Calculations on Ca2Mg2Ag3Au5In4 (Cm) with PBEsol yield an atomic volume of 20 Å^3/atom.
Calculations on the (100) face of SrTeF6 (C2/m) (thickness t = 8.9 Å) with TASK yield an EA of 1.1 eV.
Calculations on Na4Zn2TiSnS2Se6 (Cm) with HSE06 yield an electron effective mass of 0.29 m_e.
Calculations on Cu at the Co position in Co2Al3 (I4/mmm) (1-in-10 replacement) with LDA (remark: doubtful: it includes the strain energy of another functional's geometry) yield a substitution energy E_sub of 1.0 eV.
Calculations on Sb at the As position (9-fold site) in SrRh6As4 (P-6m2) (1-in-12 replacement) with mBEEF (remark: doubtful: it includes the strain energy of another functional's geometry) yield a substitution energy E_sub of 0.4 eV.
Calculations on the (11-20) surface of Cd3ZnS4 (R3m) (6.0 Å film) with PBEsol yield a surface energy γ of 0.4 J/m².
Calculations on a neutral Fe interstitial in Fe9O10 (P-1) (38-atom cell) with LDA (remark: not the ground state) yield a D(E) averaged from about 0.4 eV below to about 0.4 eV above E_F of 0.745 states/eV per atom, a spin polarization P close to the Fermi level of -51.86 %, a total magnetization of the cell of 76.1 Bohr magnetons and a largest local magnetic moment (spin contribution) of 3.620 Bohr magnetons.
Calculations on GeS2 (Fdd2) with HSE06 (remark: doubtful: it relaxed to a cell whose proportions differ from the given one's by over 8%) yield an atomic volume of 29 Å^3/atom. In experiments on it, the volume is 24.82 Å³/atom (diffraction).
With rMGGAC, we obtain for MgZn4SeTe4 (Cm) a calculated electronic band gap of 1.9 eV.
With PET-OMAD-S+D3(BJ) (machine-learned potential), we obtain for a neutral Se interstitial in In5Ga3Se7S (P1) (32-atom simulation cell, with respect to the elemental phases) a formation energy E_f of 1.6 eV.
With PBEsol, we obtain for Zn2Sn2PBi3 (C2) a mass per unit volume of 6.953 g/cm^3, an average nearest-neighbor distance ⟨d_NN⟩ of 2.537 angstrom, a cell parameter a of 13.93 angstrom, a cell length b of 6.289 angstrom, a lattice constant c of 6.201 angstrom and a lattice angle β of the conventional cell of 115.6 deg.
Calculations on Br at the Te position (site 2 of 2) in KZrTe2 (R3m) (1-in-14 replacement) with r²SCAN (remark: doubtful: the cells may differ in a second way, such as a distortion that only some of them made, so their differences needn't come from the stated change) yield a D(E) averaged from about 0.4 eV below to about 0.4 eV above E_F of 0.451 states/eV per atom.
With r²SCAN, we obtain for a neutral O vacancy (next to 1 Pb and 1 Ta) in K3Ta2PbO9 (P-3m1) (30-atom cell, from the pure elements) a formation energy E_f of -0.2 eV.
With r²SCAN, we obtain for a neutral C interstitial in Zr2Nb2C3 (R3m) (28-atom cell, from the pure elements) a formation energy E_f of -2.4 eV.
Calculations on the (010) face of Ba4Ag2N (P21/m) (thickness t = 3.8 Å) with optB88-vdW (remark: doubtful: it includes the strain energy of another functional's geometry) yield a surface energy γ of 0.4 J/m².
With HSE06, we obtain for Ta substituting for Ti in ZrTiMoCu (F-43m) (1 in 8) a substitution energy E_sub of 0.2 eV.
With vdW-DF-cx, we obtain for Ge at the Si position in FeAl6Si2 (P-62m) (1-in-6 replacement) (remark: doubtful: it includes the strain energy of another functional's geometry) a substitution energy E_sub of 0.0 eV.
Calculations on the (110) face of Rh2NiGe (Fm-3m) (thickness t = 8.3 Å) with r²SCAN yield an average nearest-neighbor distance ⟨d_NN⟩ of 2.518 angstrom, a film thickness measured between the outermost atomic centers of 6.505 angstrom and a minimum atomic pair distance r_min of 2.471 angstrom.
With LDA, we obtain for the (001) face of Fe2PdNi6 (C2/m) (thickness t = 21.4 Å) a work function of 4.5 eV.
With r²SCAN, we obtain for CuPtF6 (R-3) an E_f of -1.6 eV per atom.
Calculations on post-perovskite CaRhO3 with MACE-MPA-0 (machine-learned potential) yield an atomic volume of 12 Å^3/atom.
Calculations on Nb2Sn3S7Se3 (Cm) with MACE-MPA-0 (machine-learned potential) (remark: doubtful: it includes the strain energy of another functional's geometry) yield an E_f of -0.5 eV per atom.
Calculations on HfZrS3Se (C2/m) with HSEsol yield a calculated direct gap E_g,dir of 1.518 eV and a hole eff. mass (directional harmonic avg.) of 0.446 m_e.
Calculations on Hf2Ti2Ni4SiGe3 (Cm) with PBEsol yield an E_f of -0.8 eV per atom.